Ni3Pd3FeMn in Pmmm, ε_[010] = +2.4%, uniaxial by r²SCAN => mean atomic volume 13 Å³/atom
ordered W0.5Mo0.5Se2 in P-6m2, +2% biaxial strain parallel to (0001) by LDA => hole conductivity effective mass (directional harmonic mean) 0.770 m0, strain energy Es 10.73 meV per atom, mean in-plane stress σ∥ (positive = tensile) 4.442 GPa
Ga2CaS4 in Cccm, ε_[100] = -1.5%, uniaxial by GGA-PBEsol => longest Ca–neighbour distance in the first coordination sphere 3.004 Å, mean strain normal to the load axis 0.354 %
MgCdTe2 in I-42d by SevenNet-l3i5+D3(BJ) (machine-learned potential) => bulk modulus B0 39 GPa
MgInAlO4 in Imma by r²SCAN => calculated Eg^dir 3.371 eV
ZnCd2MgTe4 in Cm by r²SCAN => a-axis lattice constant 15.06 Å, lattice parameter b 4.533 Å, unit-cell edge length c 7.884 Å, volumetric mass density 5.168 g cm⁻³, average nearest-neighbour interatomic distance 2.736 Å, β angle of the conventional unit cell 99.90 deg
ordered ZnS0.75Te0.25 in Cm by Stillinger-Weber (force field) => G_VRH 33.49 GPa, E_VRH 88.92 GPa
FeSi-type RuSi in P213, -3% uniaxial strain along [111] by WC => calculated Eg^dir 0.275 eV [expt.: unstrained RuSi (P213): band gap = 0.31 eV (activated resistivity)]
GaInSSe, freestanding sheet, both in-plane lattice constants changed by -1% by GGA-PBEsol (remark: doubtful) => ionization energy 5.6 eV
InSc2YN4 in I-4m2 by PET-OMat-S (machine-learned potential) => stiffness matrix element C44 125.2 GPa
NbTiN2 in P-6, on the lattice of NbRuN2 by GGA-PBEsol => average nearest-neighbour interatomic distance 2.025 Å, average first-shell bond length around the Ti site 2.044 Å
HfWS2Se2 in Pm by PBE+D3(BJ) => near-Fermi-level density of states (DOS, window half-width ≈ 0.4 eV) 0.540 states/eV per atom